{"compound": "Sb₂STe₂", "space_group": "R3m, No. 160", "system": "two-dimensional structure, 3 layers", "method": "PBE+D3(BJ)", "remark": "doubtful", "work function [eV]": 5.67, "observed": "Sb2STe2 (R-3m): work function 5 eV (single crystal, (0001) face, two-photon photoemission)"}
{"compound": "LaPd₂Ge₂", "space_group": "I4/mmm, No. 139", "system": "(100) surface plane, 4.3 Å film", "method": "DFT-r2SCAN", "work function [eV]": 4.01}
{"compound": "TaIrSi", "space_group": "Pnma, No. 62", "system": "(010) surface plane, 3.8 Å film", "method": "DFT-PBE", "work function [eV]": 4.69}
{"compound": "Mo₃B₂", "space_group": "P4/mbm, No. 127", "system": "(100) surface plane, 6.0 Å film", "method": "DFT-PBE", "work function [eV]": 4.51}
{"compound": "ReMoW₂S₈", "system": "neutral V_W defect in a sheet, 36-atom cell", "method": "DFT-PBEsol", "work function [eV]": 5.28}
{"compound": "LaCuGe", "space_group": "P63/mmc", "system": "(11-20) surface, 4.3 Å film", "method": "DFT-PBEsol", "work function [eV]": 3.49}
{"compound": "BiSb", "space_group": "P21/m", "system": "(010) surface, 4.5 Å film", "method": "DFT-PBE", "work function [eV]": 4.22}
{"compound": "BiSbSe₂Te", "system": "neutral V_Te defect (next to 4 Bi and 2 Sb) in a sheet, 20-atom cell", "method": "DFT-PBEsol", "work function [eV]": 4.86}
{"compound": "AgNiIn", "space_group": "I4mm, No. 107", "system": "(100) surface plane, 4.7 Å film", "method": "DFT (LDA)", "work function [eV]": 4.31}
{"compound": "Ni₃Sn₄", "space_group": "C2/m, No. 12", "system": "(001) surface plane, 15.3 Å film", "method": "DFT (LDA)", "work function [eV]": 4.37}
{"compound": "MgPb", "space_group": "C2/m, No. 12", "system": "(100) surface plane, 21.9 Å film", "method": "DFT-PBEsol", "work function [eV]": 3.79}
{"compound": "SnSi₃CGe₃", "space_group": "Cm, No. 8", "system": "(010) surface plane, 5.8 Å film", "method": "DFT-PBE", "work function [eV]": 4.75}
{"compound": "NbP", "space_group": "I4₁md, No. 109", "system": "(100) surface plane, 10.0 Å film", "method": "optB88-vdW", "work function [eV]": 4.97}
{"compound": "ZnGePAs", "space_group": "R3m", "system": "(11-20) surface, 6.0 Å film", "method": "DFT-PBE", "work function [eV]": 5.19}
{"compound": "WN", "system": "(10-10) film, about 8 Å thick", "method": "HSEsol", "remark": "doubtful: this k-mesh is coarse for a metal", "work function [eV]": 4.51}
{"compound": "WC-type NbN", "system": "(11-20) surface plane, 5.9 Å film", "method": "DFT-PBEsol", "work function [eV]": 4.07, "observed": "NbN (phase not stated): work function 3.92 eV"}
{"compound": "MnBi", "space_group": "P6₃/mmc, No. 194", "system": "(11-20) surface plane, 8.6 Å film", "method": "DFT-PBE", "work function [eV]": 4.15}
{"compound": "MgYTl", "space_group": "P-62m", "system": "(10-10) surface, 13.1 Å film", "method": "DFT-r2SCAN", "work function [eV]": 3.50}
{"compound": "Mo", "system": "(111) surface slab, about 8 Å thick", "method": "vdW-DF2", "work function [eV]": 3.85}
{"compound": "B20 OsSi", "system": "(001) surface plane, 9.5 Å film", "method": "DFT-PBEsol", "work function [eV]": 4.93}
{"compound": "Al", "system": "(111) surface slab, about 12 Å thick, with Sb for the outermost Al", "method": "r²SCAN+D4", "work function [eV]": 4.06}
{"compound": "YNbPd", "space_group": "I4mm, No. 107", "system": "(110) surface plane, 11.4 Å film", "method": "DFT (LDA)", "work function [eV]": 3.79}
{"compound": "FeB-type TiB", "system": "(001) surface plane, 9.0 Å film", "method": "DFT (LDA)", "work function [eV]": 3.91}
{"compound": "Ti₃MoN₂", "space_group": "Imm2, No. 44", "system": "(010) surface plane, 6.2 Å film", "method": "DFT-PBEsol", "work function [eV]": 3.61}
{"compound": "Mg₂SnSiN₄", "space_group": "I-4, No. 82", "system": "(100) surface plane, 7.1 Å film", "method": "DFT-PBEsol", "work function [eV]": 5.42}
{"compound": "V₂W₃", "space_group": "C2/m, No. 12", "system": "(110) surface plane, 8.2 Å film", "method": "optB88-vdW", "work function [eV]": 4.15}
{"compound": "SrGa₂In₂", "space_group": "Imm2, No. 44", "system": "(010) surface plane, 9.8 Å film", "method": "PBE+D4", "work function [eV]": 3.83}
{"compound": "rutile VO₂", "system": "(001) surface plane, 5.6 Å film", "method": "DFT-PBEsol", "work function [eV]": 4.80, "observed": "VO2 (P21/c): work function 4.81 eV"}
{"compound": "Co2Si", "space_group": "Pnma", "system": "(100) surface, 7.3 Å film", "method": "DFT-PBE", "work function [eV]": 4.49}
{"compound": "MgAl₇", "space_group": "R-3m, No. 166", "system": "(11-20) surface plane, 4.3 Å film", "method": "DFT-PBEsol", "work function [eV]": 4.09}
{"compound": "Ca₂CuO₂Cl₂", "space_group": "I4/mmm, No. 139", "system": "(100) surface plane, 3.8 Å film", "method": "DFT-PBEsol", "work function [eV]": 5.31}
{"compound": "RuNiSi4", "space_group": "C2/m", "system": "(100) surface, 6.3 Å film", "method": "DFT-PBE", "work function [eV]": 5.01}